{"formula": "La₄AsP₃", "sg": "Pm3̄m, no. 221", "xc": "PBEsol", "transverse speed of sound in a polycrystal [km/s]": 2.849, "elastic Debye temperature [K]": 313.5}
{"formula": "Ca2ZnN2", "sg": "I4/mmm", "case": "+0.8% biaxial strain in the (001) plane", "expt.": "unstrained Ca2ZnN2 (crystalline Ca2ZnN2, I4/mmm): smallest direct gap = 1.9 eV (powder)", "xc": "HSE06@PBE", "calculated smallest direct gap [eV]": 2.052}
{"formula": "alpha-tantalum hemicarbide", "case": "-3.6% (0001) biaxial strain, out-of-plane dimension fixed", "expt.": "unstrained Ta2C (P-3m1): resistivity = 49 μΩ cm (293 K)", "xc": "r2SCAN", "phonon-limited resistivity at 300 K [μΩ cm]": 12.2}
{"formula": "YLa₃N", "sg": "Pm3̄m, no. 221", "xc": "r2SCAN", "lowest optical phonon at the zone centre (negative if imaginary) [cm⁻¹]": 79.44, "electron-phonon coupling constant λ": 0.819, "electrons' mean free path at 300 K [nm]": 2.419}
{"formula": "NaPb", "sg": "P4/mmm", "xc": "WC", "density of states within about 0.2 eV of the Fermi level [states/eV per atom]": 0.443, "mean Fermi velocity [10⁵ m/s]": 10.65}
{"formula": "smithsonite (zinc carbonate)", "expt.": "formation enthalpy = -194.2 kcal/mol, or -1.684 eV/atom (precipitated)", "xc": "PBE", "remark": "doubtful: it includes the strain energy of another functional's geometry", "energy of formation [eV/atom]": -1.41}
{"formula": "B2 CdAg", "case": "+1.2% axial strain in the [111] direction", "xc": "PBEsol", "density of states within about 0.2 eV of the Fermi level [states/eV per atom]": 0.246, "mean Fermi velocity [10⁵ m/s]": 15.54, "Drude plasma energy (mean over directions) [eV]": 9.225, "Drude plasma energy (in the basal plane) [eV]": 9.177, "Drude plasma energy (along c) [eV]": 9.319, "resistivity times mean free path, ρλ (mean over directions) [10⁻¹⁶ Ω m²]": 8.912}
{"formula": "rock-salt zirconium monocarbide", "sg": "Fm3̄m, no. 225", "case": "under biaxial strain of -1.5% in the (001) plane", "xc": "PET-OMAD-S (machine-learned potential)", "lowest optical phonon at the zone centre (negative if imaginary) [cm⁻¹]": 382.6}
{"formula": "perovskite potassium magnesium trifluoride", "expt.": "bulk modulus = 75.1 GPa (adiabatic)", "xc": "PBEsol", "bulk modulus [GPa]": 73}
{"formula": "MgAgAs-type SnAuSc", "expt.": "a = 6.419 Å (MgAgAs type)", "xc": "r2SCAN", "lattice constant a [Å]": 6.470, "density [g/cm³]": 8.846, "mean distance to the nearest neighbour [Å]": 2.801}
{"formula": "NbTaW2", "sg": "P4/mmm", "xc": "PET-OMat-S (machine-learned potential)", "remark": "without LO-TO splitting", "top optical phonon [cm-1]": 232}
{"formula": "ScC₂", "sg": "P6/mmm, no. 191", "xc": "r2SCAN+D3(BJ)", "resistivity times mean free path, ρλ (in the basal plane) [10⁻¹⁶ Ω m²]": 8.031, "resistivity times mean free path, ρλ (along c) [10⁻¹⁶ Ω m²]": 5.679}